Relaxed structures from a DFT study of interstitial Li in MgAl2O4 (Fd-3m)

They can include metastable forms and reference structures, such as a clean host or a free molecule. Learned potentials proposed many of the starting structures, and made any amorphous part.

A periodic cell (Al24LiMg12O48, charge +1), relaxed in r2SCAN with forces of up to 0.11 eV/Å left:
85
Lattice="-8.0847 -4.0424 4.0424 -4.0424 4.0424 8.0847 -4.0424 8.0847 -4.0424" pbc="T T T"
Al -2.026 4.046 -2.02
Al -4.037 6.089 -2.006
O -5.948 6.197 -1.895
O -9.978 3.999 -0.091
O -4.161 6.216 -0.089
O -6.019 8.027 -0.072
Al -2.04 2.003 -0.009
Al -8.075 4.083 0.009
Al -6.052 6.084 0.011
O -3.957 1.875 0.113
O -6.172 4.189 0.111
O -7.991 6.051 0.094
Mg -7.073 0.999 1.01
Mg -11.126 5.073 1.039
Mg -6.907 9.286 1.167
O -10.21 1.932 1.941
O -2.151 1.893 1.901
O -7.973 4.189 1.912
O -6.173 5.969 1.91
Al -2.025 0.003 2.021
O -3.972 0.064 1.974
Al -4.057 2.007 2.004
Al -6.064 4.048 2.02
Al -8.071 6.083 2.035
O -8.198 -0.141 2.114
O -5.953 2.123 2.128
O -4.157 3.901 2.127
O -9.978 6.198 2.137
O -8.154 8.03 2.065
O -12.253 3.963 2.163
Mg -5.211 -1.199 2.865
Mg -9.079 3.051 3.044
Mg -5.055 7.092 3.029
O -8.202 -1.939 3.907
O -10.008 -0.13 3.926
O -4.137 2.044 3.948
O -5.957 3.901 3.927
O -8.172 6.215 3.924
O -9.964 8.006 3.916
Al -8.092 -0.031 4.017
Al -6.078 2.007 4.027
Al -4.053 4.008 4.03
Al -10.089 6.089 4.047
Al -8.062 8.122 4.044
Li -4.065 0.009 4.054
O -6.101 0.064 4.11
O -7.969 1.874 4.126
Al -12.124 4.079 4.063
O -10.207 4.18 4.155
O -12.012 5.989 4.174
O -6.158 8.233 4.154
O -7.952 10.031 4.158
Mg -11.136 0.998 5.037
Mg -7.087 5.04 5.034
Mg -11.088 9.115 5.042
O -7.961 0.085 5.917
O -6.183 1.893 5.933
O -3.954 4.095 5.935
Al -8.093 2.002 6.043
O -12.017 4.191 5.967
O -10.187 5.974 5.958
O -7.971 8.222 5.961
Al -6.063 0.004 6.06
O -10.004 2.117 6.139
Al -10.104 4.046 6.058
Al -12.064 6.115 6.101
O -8.2 3.911 6.16
O -5.985 6.16 6.165
O -12.218 8.042 6.19
O -13.937 6.257 6.276
Mg -9.089 -1.023 7.042
Mg -5.082 3.019 7.08
Mg -9.083 7.094 7.089
Al -10.147 1.977 8.017
O -8.22 2.103 7.966
O -10.013 3.901 7.969
O -12.196 6.224 8.015
Al -8.109 4.012 8.076
Al -14.11 6.115 8.148
O -10.235 0.05 8.172
O -12.06 1.868 8.15
O -6.208 4.128 8.206
O -10.32 1.837 9.89
Al -10.107 0.004 10.104
Al -12.193 1.978 10.064

A periodic cell (Al24LiMg12O48, charge +1), relaxed in r2SCAN with forces of up to 0.14 eV/Å left:
85
Lattice="-8.0847 -4.0424 4.0424 -4.0424 4.0424 8.0847 -4.0424 8.0847 -4.0424" pbc="T T T"
Al -4.029 6.083 -2.03
O -5.921 6.181 -1.958
Al -6.051 8.107 -1.991
O -9.969 3.97 -0.122
O -4.123 6.173 -0.13
O -5.918 7.966 -0.127
Al -2.066 2.052 0.022
Al -8.064 4.071 -0.022
Al -6.02 6.075 -0.018
O -3.983 1.917 0.133
O -6.171 4.181 0.089
O -7.968 6.04 0.075
Li -7.673 8.196 0.122
Mg -7.086 1.011 1.006
Mg -11.105 5.063 1.004
Mg -7.688 9.858 1.76
O -10.22 1.932 1.881
O -2.158 1.933 1.919
O -7.979 4.172 1.883
O -6.169 5.95 1.892
O -3.968 0.103 2.006
Al -4.061 2.023 2.031
Al -6.074 4.051 2.004
Al -8.068 6.072 2
O -8.207 -0.12 2.128
O -5.974 2.135 2.129
O -12.225 3.936 2.095
O -4.165 3.923 2.131
O -9.979 6.177 2.115
O -8.184 7.999 2.064
Mg -5.192 -1.101 2.949
Mg -9.091 3.041 3.018
Mg -5.073 7.101 2.994
O -8.221 -1.934 3.919
O -10.012 -0.102 3.919
O -4.171 2.081 3.949
O -5.971 3.92 3.925
O -8.176 6.187 3.902
O -9.973 7.979 3.911
Al -8.104 -0.01 4.04
Al -6.102 2.022 4.014
Al -4.068 4.046 4.009
Al -12.132 4.056 4.045
Al -10.093 6.059 4.031
Al -8.071 8.069 4.032
O -7.952 10.008 3.988
O -6.174 0.094 4.14
O -10.2 4.156 4.144
O -11.987 5.963 4.143
O -6.165 8.209 4.148
O -7.982 1.908 4.164
Mg -7.097 5.047 5.036
Mg -11.093 9.092 5.037
Mg -11.124 1.01 5.056
O -3.956 4 5.949
O -10.189 5.958 5.943
O -7.977 8.225 5.92
O -7.979 0.109 5.958
O -6.103 1.906 5.956
O -11.99 4.158 5.953
Al -12.102 6.065 6.049
Al -6.068 8.089 6.049
Al -6.088 -0.029 6.061
Al -8.098 2.017 6.075
Al -10.101 4.044 6.054
Al -14.106 8.089 6.05
O -10.003 2.127 6.173
O -8.185 3.921 6.192
O -13.971 6.204 6.187
O -5.986 6.155 6.183
O -12.214 8.003 6.162
Mg -9.112 -1.031 7.099
Mg -9.094 7.097 7.061
Mg -5.22 3.144 7.2
O -8.204 2.13 7.991
O -10.017 3.912 7.989
O -12.2 6.2 7.971
Al -10.143 2.004 8.057
Al -8.138 4.049 8.119
Al -14.08 6.086 8.094
O -10.245 0.103 8.185
O -12.073 1.889 8.194
O -6.266 4.21 8.269
O -10.306 1.856 9.957
Al -12.184 2.002 10.093

A periodic cell (Al24LiMg12O48, charge +1), relaxed in r2SCAN with forces of up to 0.21 eV/Å left:
85
Lattice="-8.0847 -4.0424 4.0424 -4.0424 4.0424 8.0847 -4.0424 8.0847 -4.0424" pbc="T T T"
Al -4.056 6.064 -1.968
Al -6.066 8.072 -1.991
O -5.958 6.165 -1.856
O -10.004 3.94 -0.073
O -5.961 7.968 -0.067
Al -1.984 1.957 -0.015
Al -8.093 4.045 0.04
Al -6.078 6.065 0.04
O -4.147 6.154 -0.008
O -3.912 1.902 0.108
O -6.182 4.156 0.15
O -7.974 5.958 0.164
Mg -7.049 1.004 1.015
Mg -7.092 9.098 1.03
Mg -11.122 5.043 1.059
O -3.927 0.092 1.915
O -2.116 1.899 1.911
Al -10.1 -0.013 2.042
O -10.235 1.921 1.992
Al -4.021 2.009 2.014
Al -6.067 4.034 2.041
O -7.969 4.166 1.956
O -6.133 5.97 1.973
Al -10.105 8.076 2.044
O -8.172 -0.137 2.101
O -5.923 2.136 2.125
O -4.114 3.996 2.113
Al -8.095 6.069 2.071
O -12.243 3.923 2.187
O -10.004 6.172 2.175
O -8.191 7.98 2.184
Mg -5.041 -1.035 3.042
Mg -9.089 3.046 3.071
Mg -5.248 7.225 3.176
O -8.158 -1.961 3.915
O -9.904 -0.212 3.882
O -4.136 2.128 3.917
O -5.938 3.913 3.934
Al -8.03 -0.048 4.026
Al -6.054 2.003 4.044
O -8.198 6.184 3.983
O -10.019 7.973 3.972
O -7.971 1.878 4.148
Al -12.143 4.039 4.082
Al -4.033 4.012 4.058
Al -10.119 6.062 4.082
Al -8.141 8.111 4.11
O -6.149 0.093 4.16
O -10.233 4.152 4.196
O -12.037 5.933 4.214
O -8.013 10.024 4.216
O -6.26 8.273 4.251
Mg -10.995 0.848 4.857
Mg -7.079 5.018 5.06
Mg -11.126 9.1 5.091
O -7.972 0.081 5.95
O -3.932 4.146 5.942
O -6.168 1.895 5.955
O -12.047 4.078 6.022
O -10.245 5.93 5.999
O -7.993 8.202 6.036
Al -8.083 1.986 6.056
O -10.061 2.075 6.149
Al -10.1 4.036 6.085
Al -12.147 6.059 6.116
O -5.937 6.143 6.143
Al -14.151 8.075 6.088
Li -11.981 1.98 6.242
O -8.206 3.892 6.171
O -14.056 6.16 6.222
O -12.247 7.973 6.212
Mg -9.087 -1.028 7.097
Mg -5.051 3.023 7.074
Mg -9.124 7.055 7.108
O -8.196 2.102 7.963
O -9.982 3.902 7.978
O -12.258 6.166 8.021
O -12.035 1.926 8.13
Al -10.075 2 8.11
Al -8.074 4.021 8.09
O -10.216 0.1 8.208
O -6.169 4.123 8.206
Al -14.185 6.106 8.15
O -10.215 1.902 9.988
Al -12.121 2.007 10.093

A periodic cell (Al52LiMg26O104, charge +1), relaxed in r2SCAN:
183
Lattice="12.1271 4.0424 0 4.0424 0 12.1271 0 -12.1271 4.0424" pbc="T T T"
Mg 9.078 1.022 1.016
O 1.918 -2.118 1.923
O 10.001 -2.127 1.933
O 4.142 0.116 1.918
O 12.251 0.124 1.933
Al 2.028 -4.035 2.033
Al 8.082 -2.012 2.023
Al 6.056 0.003 2.025
Al 12.135 2.03 2.028
O 3.936 -4.153 2.138
O 6.172 -1.908 2.13
O 7.97 -0.106 2.136
O 10.214 2.12 2.135
Mg 7.059 -5.041 3.012
Mg 3.027 -1.001 3.045
Mg 11.13 -1.004 3.042
O 6.148 -8.209 3.914
O 3.926 -5.963 3.936
O 11.99 -5.974 3.939
O 2.126 -4.161 3.943
O 10.199 -4.179 3.939
O 7.971 -1.907 3.933
O 6.169 -0.106 3.936
O 12.012 2.144 3.937
Al 8.055 -8.11 4.014
Al 2.018 -6.072 4.042
Al 10.062 -6.106 3.984
Al 12.106 -4.067 4.044
Al 4.04 -4.045 4.046
Al 6.058 -2.018 4.043
Al 8.084 0 4.046
Al 10.104 2.022 4.047
O 9.963 -8.018 4.111
O 8.148 -6.203 4.106
O 1.882 0.133 4.142
O 4.138 -10.213 4.157
O 1.886 -7.995 4.168
O 5.951 -3.931 4.151
O 12.223 -2.161 4.167
O 4.148 -2.129 4.154
O 10.003 0.108 4.161
O 8.197 1.909 4.158
Mg 1.018 -11.124 5.046
Mg 5.041 -7.091 5.048
Mg 9.089 -3.028 5.045
Mg 5.047 1.017 5.052
Mg 13.13 1.009 5.053
O 8.146 -8.018 5.924
O 9.895 -6.269 5.855
O 5.938 -10.214 5.957
Al 10.062 -8.138 6.027
O 1.897 -6.192 5.958
Al 8.025 -6.104 6.02
O 12.199 -3.972 6.022
O 4.15 -3.93 5.952
O 5.953 -2.132 5.954
O 8.202 0.105 5.961
O 10.002 1.908 5.958
Al 4.036 -10.104 6.069
Al 2.019 -8.089 6.061
Al 6.059 -4.041 6.056
Al 4.038 -2.019 6.058
Al 12.126 -2.025 6.058
Al 10.112 -0.001 6.066
Al 8.085 2.019 6.067
O 2.12 -9.985 6.188
O 3.91 -8.184 6.199
O 11.992 -8.175 6.167
O 6.149 -5.961 6.17
O 7.982 -4.177 6.155
O 2.12 -1.907 6.166
O 10.227 -1.921 6.179
O 3.921 -0.104 6.164
O 12.032 -0.132 6.191
Mg 10.948 -5.232 6.899
Mg 7.056 -9.109 7.088
Mg 3.035 -5.053 7.062
Mg 7.076 -1.016 7.072
O 7.983 -5.968 7.948
O 3.912 -9.971 7.992
O 2.057 -8.159 8.011
O 10.198 -8.18 7.956
O 6.181 -4.157 7.965
O 12.051 -1.989 8.004
O 3.926 -1.908 7.966
O 10.241 -0.131 7.982
Al 2.019 -10.104 8.088
Al 4.036 -8.064 8.105
Al 12.103 -8.076 8.071
Al 6.062 -6.063 8.083
Al 8.089 -4.062 8.061
Li 12.107 -4.036 8.095
Al 10.103 -2.021 8.078
Al 4.039 0.001 8.078
Al 12.147 -0.007 8.096
Al 14.147 2.022 8.077
O 5.944 -7.969 8.201
O 4.141 -6.158 8.219
O 12.199 -6.095 8.165
O 10.069 -3.969 8.154
O 8.213 -2.156 8.174
O 5.954 0.107 8.188
O 14.052 0.097 8.21
O 12.239 1.9 8.188
Mg 9.089 -7.073 9.104
Mg 5.068 -3.018 9.078
Mg 9.096 1.003 9.079
Mg 13.313 -2.855 9.262
O 12.218 -7.952 9.976
O 4.141 -7.949 10.011
O 5.975 -6.166 9.997
O 14.024 -6.163 9.988
O 8.213 -3.944 9.966
O 10.002 -2.142 9.977
O 4.153 0.107 9.989
O 12.258 0.092 10
O 14.037 1.924 9.989
Al 6.064 -8.085 10.11
Al 14.138 -8.082 10.1
Al 12.125 -6.06 10.11
Al 4.099 -6.021 10.147
O 12.052 -4.11 10.143
Al 10.102 -4.038 10.106
Al 8.087 -2.023 10.097
Al 6.068 -0.002 10.098
Al 14.188 0.054 10.14
Al 12.116 2.014 10.096
O 6.17 -9.994 10.213
O 7.973 -8.196 10.215
O 10.226 -5.934 10.209
O 3.977 -4.108 10.243
O 6.186 -1.912 10.209
O 7.982 -0.115 10.205
O 10.205 2.12 10.201
O 14.356 -1.815 10.312
Mg 3.034 -9.098 11.122
Mg 11.121 -9.094 11.114
Mg 7.083 -5.035 11.119
Mg 11.105 -1.004 11.119
Mg 15.173 3.022 11.109
O 7.976 -9.997 12.013
O 6.172 -8.196 12.015
O 14.247 -8.191 12.006
O 12.028 -5.922 11.999
O 10.237 -4.131 11.999
O 7.985 -1.914 12.009
O 6.181 -0.11 12.011
O 11.997 2.113 12
Al 6.065 -10.108 12.124
Al 8.083 -8.081 12.121
Al 10.106 -6.054 12.125
O 3.976 -5.922 12.06
Al 12.144 -4.016 12.121
Al 6.076 -2.015 12.133
O 14.288 -0.066 12.056
Al 8.083 0 12.125
Al 10.09 2.016 12.119
O 4.152 -10.219 12.234
O 9.997 -7.966 12.223
O 8.197 -6.164 12.231
Al 4.069 -4.016 12.153
O 14.052 -3.904 12.227
O 12.26 -2.11 12.228
Al 14.188 -1.978 12.183
O 9.986 0.11 12.24
O 5.975 -3.918 12.252
O 4.17 -2.112 12.252
Mg 13.121 -7.078 13.125
Mg 9.097 -3.031 13.14
Mg 5.065 -7.085 13.154
O 5.95 -10.218 14.037
O 8.187 -7.973 14.029
O 9.993 -6.171 14.025
O 12.24 -3.922 14.029
Al 4.041 -10.115 14.143
Al 10.095 -8.091 14.134
Al 8.083 -6.063 14.147
Al 14.147 -4.042 14.146
O 11.999 -8.207 14.234
O 14.25 -5.957 14.233
O 3.926 -8.204 14.264
O 6.173 -5.955 14.269
Mg 7.069 -9.094 15.155

A periodic cell (Al24LiMg12O48, charge +1), relaxed in HSE06:
85
Lattice="-8.0847 -4.0424 4.0424 -4.0424 4.0424 8.0847 -4.0424 8.0847 -4.0424" pbc="T T T"
Al -2.027 4.046 -2.02
Al -4.037 6.087 -2.006
O -5.946 6.2 -1.895
O -9.979 3.995 -0.091
O -4.162 6.214 -0.091
O -6.019 8.025 -0.075
Al -2.04 2.004 -0.009
Al -8.077 4.079 0.007
Al -6.052 6.084 0.011
O -3.955 1.877 0.116
O -6.175 4.191 0.112
O -7.99 6.047 0.095
Mg -7.074 1.001 1.01
Mg -11.124 5.072 1.037
Mg -6.91 9.28 1.165
O -10.21 1.932 1.933
O -2.152 1.893 1.899
O -7.971 4.19 1.909
O -6.176 5.965 1.909
Al -2.025 0.004 2.021
O -3.971 0.067 1.974
Al -4.057 2.009 2.005
Al -6.063 4.044 2.02
Al -8.073 6.082 2.034
O -8.199 -0.139 2.117
O -5.953 2.123 2.13
O -4.156 3.902 2.129
O -9.978 6.2 2.139
O -8.157 8.027 2.065
O -12.253 3.962 2.16
Mg -5.208 -1.194 2.867
Mg -9.08 3.05 3.042
Mg -5.055 7.089 3.028
O -8.203 -1.935 3.909
O -10.006 -0.13 3.925
O -4.138 2.045 3.947
O -5.955 3.902 3.927
O -8.174 6.215 3.921
O -9.965 8.004 3.916
Al -8.093 -0.028 4.019
Al -6.078 2.01 4.027
Al -4.052 4.01 4.032
Al -10.09 6.087 4.048
Al -8.065 8.12 4.046
Li -4.065 0.009 4.054
O -6.104 0.066 4.113
O -7.966 1.876 4.128
Al -12.123 4.077 4.06
O -10.208 4.179 4.155
O -12.012 5.986 4.172
O -6.162 8.23 4.154
O -7.954 10.028 4.158
Mg -11.134 0.999 5.038
Mg -7.087 5.042 5.035
Mg -11.089 9.114 5.044
O -7.961 0.088 5.919
O -6.185 1.892 5.933
O -3.954 4.098 5.934
Al -8.093 2.005 6.043
O -12.015 4.187 5.963
O -10.193 5.974 5.958
O -7.971 8.221 5.961
Al -6.064 0.004 6.061
O -10.004 2.117 6.148
Al -10.103 4.046 6.056
Al -12.07 6.111 6.098
O -8.2 3.913 6.162
O -5.977 6.16 6.164
O -12.218 8.037 6.189
O -13.945 6.254 6.266
Mg -9.09 -1.022 7.043
Mg -5.082 3.02 7.079
Mg -9.085 7.094 7.089
Al -10.144 1.98 8.025
O -8.218 2.106 7.965
O -10.009 3.904 7.968
O -12.2 6.222 8.011
Al -8.106 4.015 8.076
Al -14.113 6.111 8.141
O -10.234 0.055 8.173
O -12.056 1.869 8.154
O -6.206 4.13 8.207
O -10.311 1.838 9.899
Al -10.107 0.004 10.105
Al -12.185 1.98 10.068

A periodic cell (Al24LiMg12O48, net moment 1 μB), relaxed in HSE06:
85
Lattice="-8.0847 -4.0424 4.0424 -4.0424 4.0424 8.0847 -4.0424 8.0847 -4.0424" pbc="T T T"
Al -2.027 4.046 -2.019
Al -4.037 6.088 -2.005
O -5.944 6.199 -1.892
O -9.977 3.997 -0.09
O -4.162 6.216 -0.089
O -6.02 8.026 -0.075
Al -2.04 2.003 -0.008
Al -8.077 4.084 0.007
Al -6.05 6.085 0.012
O -3.957 1.875 0.117
O -6.175 4.192 0.114
O -7.987 6.05 0.098
Mg -7.074 0.999 1.01
Mg -11.125 5.075 1.038
Mg -6.908 9.288 1.167
O -10.211 1.931 1.936
O -2.154 1.892 1.899
O -7.97 4.192 1.909
O -6.174 5.965 1.91
Al -2.025 0.003 2.021
O -3.971 0.066 1.976
Al -4.058 2.008 2.004
Al -6.064 4.045 2.02
Al -8.071 6.083 2.035
O -8.201 -0.14 2.116
O -5.955 2.125 2.128
O -4.158 3.9 2.129
O -9.975 6.2 2.14
O -8.157 8.028 2.062
O -12.254 3.964 2.163
Mg -5.21 -1.201 2.865
Mg -9.079 3.051 3.041
Mg -5.055 7.091 3.028
O -8.206 -1.937 3.907
O -10.006 -0.131 3.924
O -4.142 2.042 3.943
O -5.955 3.901 3.926
O -8.172 6.217 3.921
O -9.962 8.006 3.914
Al -8.091 -0.031 4.018
Al -6.08 2.009 4.025
Al -4.053 4.007 4.031
Al -10.089 6.088 4.047
Al -8.064 8.123 4.045
Li -4.063 0.009 4.053
O -6.105 0.065 4.112
O -7.966 1.874 4.126
Al -12.123 4.079 4.062
O -10.207 4.179 4.156
O -12.009 5.987 4.174
O -6.162 8.231 4.155
O -7.952 10.029 4.16
Mg -11.134 0.998 5.039
Mg -7.087 5.041 5.035
Mg -11.088 9.117 5.043
O -7.959 0.085 5.916
O -6.186 1.892 5.93
O -3.955 4.095 5.931
Al -8.092 2.003 6.043
O -12.013 4.189 5.964
O -10.19 5.974 5.958
O -7.97 8.222 5.961
Al -6.063 0.003 6.061
O -10.003 2.118 6.145
Al -10.103 4.046 6.057
Al -12.067 6.114 6.1
O -8.202 3.912 6.162
O -5.981 6.161 6.166
O -12.217 8.04 6.191
O -13.94 6.256 6.271
Mg -9.089 -1.025 7.043
Mg -5.083 3.017 7.079
Mg -9.085 7.094 7.089
Al -10.145 1.978 8.022
O -8.22 2.105 7.963
O -10.009 3.903 7.967
O -12.197 6.225 8.014
Al -8.107 4.012 8.078
Al -14.111 6.113 8.144
O -10.237 0.052 8.172
O -12.059 1.866 8.152
O -6.209 4.128 8.209
O -10.317 1.836 9.894
Al -10.107 0.003 10.104
Al -12.189 1.978 10.066

A periodic cell (Al24LiMg12O48, charge +1), relaxed in DD-RSH-CAM with forces of up to 0.19 eV/Å left:
85
Lattice="-8.0847 -4.0424 4.0424 -4.0424 4.0424 8.0847 -4.0424 8.0847 -4.0424" pbc="T T T"
Al -2.027 4.046 -2.02
Al -4.037 6.086 -2.007
O -5.942 6.204 -1.892
O -9.976 3.988 -0.095
O -4.167 6.215 -0.095
O -6.016 8.02 -0.08
Al -2.039 2.005 -0.009
Al -8.078 4.075 0.006
Al -6.052 6.082 0.01
O -3.951 1.877 0.121
O -6.18 4.193 0.116
O -7.987 6.043 0.098
Mg -7.074 1.004 1.009
Mg -11.123 5.071 1.035
Mg -6.912 9.276 1.163
O -10.214 1.929 1.922
O -2.154 1.889 1.896
O -7.967 4.192 1.904
O -6.18 5.962 1.905
Al -2.024 0.004 2.02
O -3.967 0.073 1.972
Al -4.056 2.012 2.005
Al -6.063 4.044 2.02
Al -8.074 6.08 2.033
O -8.202 -0.138 2.122
O -5.949 2.126 2.135
O -4.159 3.9 2.134
O -9.976 6.204 2.143
O -8.162 8.021 2.068
O -12.256 3.957 2.162
Mg -5.206 -1.19 2.87
Mg -9.082 3.048 3.039
Mg -5.055 7.086 3.029
O -8.205 -1.928 3.909
O -10.004 -0.132 3.921
O -4.141 2.049 3.944
O -5.95 3.9 3.924
O -8.178 6.216 3.917
O -9.963 7.999 3.913
Al -8.095 -0.024 4.021
Al -6.077 2.012 4.028
Al -4.051 4.014 4.032
Al -10.091 6.085 4.047
Al -8.067 8.117 4.048
Li -4.065 0.009 4.054
O -6.107 0.072 4.118
O -7.961 1.875 4.132
Al -12.121 4.073 4.058
O -10.211 4.18 4.159
O -12.009 5.979 4.172
O -6.167 8.23 4.157
O -7.954 10.021 4.16
Mg -11.131 1.001 5.041
Mg -7.084 5.044 5.038
Mg -11.09 9.113 5.045
O -7.958 0.092 5.917
O -6.188 1.888 5.93
O -3.95 4.104 5.931
Al -8.092 2.007 6.045
O -12.012 4.187 5.958
O -10.204 5.971 5.955
O -7.967 8.223 5.958
Al -6.065 0.004 6.063
Al -10.103 4.046 6.057
Al -12.078 6.107 6.095
O -10 2.12 6.159
O -8.204 3.911 6.165
O -5.966 6.164 6.168
O -12.222 8.03 6.192
O -13.952 6.254 6.259
Mg -9.091 -1.021 7.045
Mg -5.08 3.021 7.077
Mg -9.088 7.091 7.087
Al -10.14 1.984 8.033
O -8.218 2.113 7.963
O -10.004 3.904 7.965
O -12.207 6.222 8.004
Al -8.104 4.018 8.075
Al -14.116 6.107 8.132
O -10.238 0.061 8.177
O -12.049 1.869 8.161
O -6.208 4.134 8.209
O -10.304 1.838 9.906
Al -10.107 0.004 10.105
Al -12.177 1.984 10.071

A periodic cell (Al24LiMg12O48, net moment 1 μB), relaxed in DD-RSH-CAM with forces of up to 0.17 eV/Å left:
85
Lattice="-8.0847 -4.0424 4.0424 -4.0424 4.0424 8.0847 -4.0424 8.0847 -4.0424" pbc="T T T"
Al -2.027 4.046 -2.02
Al -4.038 6.087 -2.007
O -5.941 6.203 -1.889
O -9.973 3.99 -0.094
O -4.167 6.217 -0.094
O -6.018 8.02 -0.08
Al -2.039 2.004 -0.007
Al -8.078 4.079 0.007
Al -6.05 6.082 0.011
O -3.952 1.875 0.122
O -6.18 4.194 0.118
O -7.983 6.045 0.102
Mg -7.074 1.002 1.009
Mg -11.123 5.073 1.036
Mg -6.911 9.284 1.164
O -10.215 1.928 1.924
O -2.157 1.888 1.895
O -7.966 4.194 1.904
O -6.179 5.961 1.905
Al -2.024 0.003 2.02
O -3.966 0.073 1.973
Al -4.057 2.011 2.005
Al -6.063 4.045 2.02
Al -8.073 6.081 2.034
O -8.204 -0.139 2.122
O -5.951 2.129 2.133
O -4.161 3.898 2.134
O -9.973 6.204 2.144
O -8.162 8.021 2.065
O -12.257 3.959 2.166
Mg -5.207 -1.196 2.868
Mg -9.082 3.049 3.038
Mg -5.055 7.088 3.029
O -8.208 -1.929 3.907
O -10.003 -0.133 3.92
O -4.145 2.047 3.939
O -5.95 3.899 3.922
O -8.177 6.217 3.917
O -9.96 8.001 3.911
Al -8.093 -0.027 4.02
Al -6.079 2.012 4.026
Al -4.052 4.011 4.032
Al -10.09 6.087 4.046
Al -8.065 8.119 4.047
Li -4.063 0.009 4.054
O -6.107 0.071 4.117
O -7.961 1.874 4.131
Al -12.121 4.076 4.06
O -10.21 4.181 4.16
O -12.007 5.979 4.174
O -6.168 8.23 4.158
O -7.952 10.022 4.162
Mg -11.131 1.001 5.042
Mg -7.084 5.044 5.038
Mg -11.09 9.115 5.045
O -7.956 0.09 5.914
O -6.189 1.888 5.927
O -3.951 4.102 5.928
Al -8.091 2.005 6.045
O -12.01 4.188 5.958
O -10.201 5.971 5.954
O -7.966 8.224 5.958
Al -6.065 0.004 6.062
Al -10.103 4.046 6.057
Al -12.076 6.109 6.096
O -9.999 2.121 6.156
O -8.206 3.91 6.165
O -5.969 6.164 6.17
O -12.22 8.033 6.195
O -13.947 6.256 6.264
Mg -9.091 -1.023 7.045
Mg -5.081 3.019 7.078
Mg -9.088 7.092 7.086
Al -10.142 1.982 8.03
O -8.219 2.113 7.961
O -10.003 3.903 7.964
O -12.204 6.225 8.006
Al -8.105 4.016 8.075
Al -14.115 6.109 8.135
O -10.241 0.059 8.175
O -12.052 1.866 8.159
O -6.211 4.133 8.212
O -10.309 1.836 9.901
Al -10.107 0.003 10.104
Al -12.18 1.982 10.069
